First-principles data

KS9 (C2/c) | HSE06 hybrid DFT | computed smallest direct band-gap energy Eg,dir 2.83 eV
MgCu (Pm-3m) | r2SCAN meta-GGA | ΔEf -0.06 eV atom⁻¹
GdLu2H3O3 (I-4m2) | HSE06 hybrid DFT | computed band gap 4.71 eV
Rb3Y4Cu6O4I13 (Pmma) | r2SCAN meta-GGA | crystallographic density Dx 4.86 g/cm³ | signed distance to the hull of all other phases (positive above) 12 meV per atom | energy of cohesion 3.95 eV atom⁻¹
GaB4As5 (I-4), (130) surface | r2SCAN+rVV10 | surface formation energy 1.42 J m-2
Sr7Sn10As12 (P2/m) | DFT (PBEsol) | shear modulus 30 GPa | modulus of elasticity 75 GPa
TaOsIrZn (P42/mmc), H interstitial defect | r2SCAN meta-GGA | single-atom hydrogen binding energy in the host -0.76 eV | ΔV_rel(H_i) 3.5 Å3 | change in total magnetization of the cell upon insertion of one H atom 0.00 μB
BeS (R3m), (11-20) surface plane | r2SCAN meta-GGA | valence band maximum below the vacuum level 6.82 eV
Th3As5S (C2/m) | r2SCAN meta-GGA | bulk modulus B 95 GPa
Sc7W3O20 (P21212), element: O | r2SCAN+U | O vacancy formation energy E_vac at the surface 2.48 eV
KBa7Fe4S16 (Pm) | r2SCAN+rVV10 | max. atomic moment 3.02 μB | magnetisation μ0M 0.00 T | magnitude of the spin polarisation of the Fermi-level density of states 29 % | energy by which FM order is favored over the best competing order -26.7 meV per magnetic atom
Ba2Pt9Si5Sb (C2) | DFT (PBEsol) | cell volume per atom 19.9 Å^3/atom
Li8Sr8Mg2Ga8Al13SiN31 (P1) | r2SCAN meta-GGA | crystallographic density Dx 4.25 g/cm³ | energy of cohesion 4.64 eV atom⁻¹
Cs10As2S3 (P4/mmm) | HSE06+D3 | magnetic moment 0.00 μB/atom
Na8Ag3Cd (P422) | r2SCAN+rVV10 | mean surface energy of the equilibrium morphology 0.43 J m-2 | area fraction of the dominant facet family in the Wulff shape 33 % | Wulff shape flatness 1 | elongation of the Wulff polyhedron 1.04 | sphericity of the Wulff shape 0.97 | formation energy ΔEf for a 5 nm crystallite 0.098 eV atom⁻¹
BiBS3 (R-3) | r2SCAN+rVV10 | ΔEf -0.36 eV atom⁻¹
ZnAlNS (Pca21) | r2SCAN meta-GGA | ΔEf -1.11 eV atom⁻¹
WMoSe2S2 (P-6m2) | r2SCAN+rVV10 | crystallographic density Dx 7.17 g/cm³ | signed distance to the hull of all other phases (positive above) 15 meV per atom | energy of cohesion 5.15 eV atom⁻¹
Ba10V6O25 (P-6), (10-11) surface plane | r2SCAN meta-GGA | surface formation energy 0.60 J m-2
Hf3Zr2Ti2N8 (C2/m) | r2SCAN meta-GGA | cell volume per atom 11.7 Å^3/atom
pyrochlore Y2Ti2O7, ion: O, by: vacancy, directions: 3 | a search for hops corrected in HSE06 (with a learned potential, which alone relaxed some or all structures) | HSE06 migration energy for three-dimensional vacancy-mediated O diffusion 0.20 eV
LiGaAlSbO6 (Pna21) | r2SCAN+rVV10 | magnetic moment 0.00 μB/atom
BaLaAlTiO6 (Pmmm), (001) surface | r2SCAN meta-GGA | surface formation energy 1.30 J m-2
TlSe-type TlInS2 (I4/mcm) | HSE06 hybrid DFT | computed smallest direct band-gap energy Eg,dir 1.53 eV | crystallographic density Dx 6.00 g/cm³ | signed distance to the hull of all other phases (positive above) 26 meV per atom [experiment: TlInS2 (layered, C2/c): smallest direct gap 2.58 eV (10 K, absorption and reflection spectroscopy)]